rMS-RPBEl predicts that a neutral N interstitial (N_i) in Zr3Rh2AuAl3 [P-62m] (27-atom supercell, elemental reference states) (remark: doubtful: it includes the strain energy of another functional's geometry) has a defect formation enthalpy ΔHf of -0.4 eV.

PBEsol gives F substituting for O (F_O) (4-fold site) in Mg2V2O7 [C2/m] (1 of 21 replaced) a net spin magnetic moment per cell of 1 μB and a largest atomic spin magnetic moment of 0.485 μB.

MACE-MPA-0 (machine-learned potential) gives Mg2SiGeO6 [Cm] (remark: doubtful: it relaxed to a cell whose proportions differ from the given one's by over 8%) a mean atomic volume of 12 Å³ per atom.

r2SCAN+D3(BJ) gives a neutral Pt-site vacancy (V_Pt) (next to 6 Te) in PtSeTe [P-3m1] (supercell size: 36 atoms) an average displacement of first-nearest-neighbor atoms away from the defect site of -0.026 Å and a largest displacement magnitude among host-lattice atoms of 0.090 Å.

r2SCAN gives the (100) face of V4Ru4Ir5 [I4/m] (t_film = 9.7 Å) an average nearest-neighbour interatomic distance of 2.484 Å, a film thickness (nucleus to nucleus) of 8.968 Å and a minimum atomic pair distance r_min of 2.423 Å.

PBEsol predicts that the (11-20) face of KPtO6I [P312] (t_film = 7.8 Å) has an electron affinity χ of 5.9 eV.

PBEsol gives the (010) face of InSb3Se6 [P2_1/m] (t_film = 4.1 Å) a computed band gap of 1.2 eV.

PET-OMAD-S (machine-learned potential) predicts that V5Al3 [I4/mmm] (remark: without LO-TO splitting) has a highest-frequency Γ mode without LO–TO splitting of 399 cm-1.

PBEsol predicts that AgHg2BSe4 [I-4] has an elastic stiffness constant C44 of 23.94 GPa, a ν (Hill average) of 0.368, a longitudinal wave velocity of the polycrystalline aggregate of 3.462 km/s, a speed of sound (shear waves, polycrystal) of 1.584 km/s and an elastic Debye temperature θD of 185.3 K.

HSE06 predicts that BaMoO4 [P2_1/m] has a mean atomic volume of 18 Å³ per atom. In the lab, BaMoO4 (I41/a) shows a volume of 16.67 Å³/atom (298 K, diffraction).

PBEsol gives BaRh3Ge2 [P6/mmm] an elastic stiffness constant C44 of 78.29 GPa, a ν (Hill average) of 0.274, a longitudinal wave velocity of the polycrystalline aggregate of 5.144 km/s, a speed of sound (shear waves, polycrystal) of 2.869 km/s and an elastic Debye temperature θD of 364.0 K.

PET-OMat-S (machine-learned potential) gives TiCu3Ag5 [Imm2] a mean atomic volume of 16 Å³ per atom.